First-principles data

Crystal; Symmetry; System; observed; Theory; Remark; Result
trigonal NiRu3Cu8; P-3m1; on the lattice of Co3NiCu8; -; DFT (r2SCAN); -; frequency of the lowest Γ-point optical mode (negative values denote imaginary frequencies) 108.6 cm⁻¹
cubic VPtGa; F-43m; -; -; DFT (LDA); without LO-TO splitting; highest-frequency Γ mode without LO–TO splitting 233 cm⁻¹
rhombohedral Ga2Al2BP5; R3m; -; -; DFT-PBEsol; without LO-TO splitting; highest-frequency Γ mode without LO–TO splitting 704 cm⁻¹
tetragonal ordered MgS0.5Te0.5; I-42d; -; -; DFT-PBEsol; -; theoretical E_gap 2.39 eV
Sn4Se5Te3; P3m1; -; -; BEEF-vdW; -; formation energy per atom -0.08 eV per atom
Cu2ZnGeTe4; I-42m; +0.75% uniaxial strain along [100]; -; HISS; -; mean atomic volume 27.2 Å^3/atom
tetragonal Li2AgPS4; I-42m; -; -; SevenNet-0 (machine-learned potential); -; mean atomic volume 20.6 Å^3/atom
orthorhombic ordered Sn0.375Si0.125Ge0.5; Pmm2; at 6 GPa; -; GFN1-xTB (tight binding); without LO-TO splitting; highest-frequency Γ mode without LO–TO splitting 396 cm⁻¹
HfSn2; I4/mmm; -; -; PET-OMAD-S (machine-learned potential); -; mean atomic volume 22.0 Å^3/atom
YCuAg3Zn2; Fmm2; -; -; r2SCAN+rVV10; -; mean atomic volume 16.9 Å^3/atom
rhombohedral Ta2VMo2; R-3m; -; -; DFT (r2SCAN); -; frequency of the lowest Γ-point optical mode (negative values denote imaginary frequencies) 153.0 cm⁻¹
monoclinic Cs2Li2PtO4; C2/m; -; -; SevenNet-0 (machine-learned potential); -; formation energy per atom -1.20 eV per atom
CaO2; Immm; -; -; optB88-vdW; -; mean atomic volume 13.0 Å^3/atom
tetragonal Mg3CuAg2; P4/mmm; -; -; DFT (r2SCAN); -; resistivity ρ at 300 K 4.1 μΩ·cm
trigonal Mg2In2S2Se3; P-3m1; -; -; HSE06+D3; -; "calculated density 4.382 g/cc; average distance from each atom to its closest neighbor 2.518 Å; a-axis length 3.953 Å; c-axis length 16.22 Å; average nearest-neighbor distance at the 4-coordinate In site 2.550 Å"
LaIrGe; I41md; -; -; revTPSS; -; density of states within about 0.2 eV of the Fermi energy 0.514 states/eV per atom
orthorhombic ordered Hf0.25Ti0.75N; Pmm2; -; -; DFT (r2SCAN); -; mean atomic volume 10.1 Å^3/atom
rhombohedral ordered Sr0.5Ca0.5O; R-3m; -; -; AFQMC; -; cohesive energy of the solid 5.332 eV per atom
VNbW2C2; Pm; on the lattice of TaNbW2C2; -; hybrid DFT (HSE06); -; theoretical E_gap 0.00 eV
tetragonal Sn4SSe2Te; P4mm; on the lattice of Pb4SSe2Te; -; DFT-PBEsol; -; "average distance from each atom to its closest neighbor 2.852 Å; average first-shell bond length around the Sn site 3.064 Å"
orthorhombic Ti2N2O; Cmc21; -; -; MACE-MPA-0 (machine-learned potential); -; formation energy per atom -1.91 eV per atom
Cr2InGaO8; Imm2; on the lattice of Mo2InGaO8; -; DFT-PBEsol; -; "density of states within about 0.4 eV of the Fermi energy 0.395 states/eV per atom; spin polarisation near the Fermi level 93.41 %; highest spin moment of any atom 1.313 μ_B"
TaZrWMo; P4mm; -; -; r2SCAN+SOC; -; mean atomic volume 17.7 Å^3/atom
trigonal B4N2PAs; P3m1; at 6 GPa; -; rSCAN; -; mean atomic volume 9.0 Å^3/atom
zircon scandium vanadate; -; at 6 GPa; ScVO4 (I41/amd) at ambient pressure: optical gap 3.49 eV (77 K, lowest band of the luminescence excitation spectrum); hybrid DFT (HSE06); -; theoretical minimum vertical band gap 4.297 eV
cubic Ba2AlBiO6; Fm-3m; -; -; DFT-PBEsol; -; "polycrystalline P-wave velocity 5.889 km s⁻¹; v_t (polycrystal) 3.470 km s⁻¹; Debye temperature from elastic wave velocities 483.1 K"
monoclinic SrCa5Te6; C2/m; -; -; hybrid DFT (HSE06); -; "theoretical minimum vertical band gap 3.074 eV; directional harmonic mean hole mass ⟨1/m_h*⟩⁻¹ 0.334 mₑ"
tetragonal Cs2HgSiSe4; I-42m; -; -; hybrid DFT (HSE06); -; frequency of the lowest Γ-point optical mode (negative values denote imaginary frequencies) 26.90 cm⁻¹
tetragonal Ca2TiPtO6; I4/m; -; -; DFT-PBEsol; doubtful; electron effective mass m* 0.43 mₑ
cubic NbIrPb; F-43m; -; -; DFT (LDA); -; electron effective mass m* 0.23 mₑ
tetragonal VRu2Zn; P4/mmm; -0.5% uniaxial strain along [110]; -; DFT (r2SCAN); -; "density of states within about 0.2 eV of the Fermi energy 0.641 states/eV per atom; average electron speed at the Fermi level 3.713 10⁵ m/s; elastic strain energy 0.299 meV/atom; axial stress under uniaxial loading (tensile positive) -1.487 GPa"
In2B2P3As; R3m; -; -; DFT (r2SCAN); -; frequency of the lowest Γ-point optical mode (negative values denote imaginary frequencies) 33.70 cm⁻¹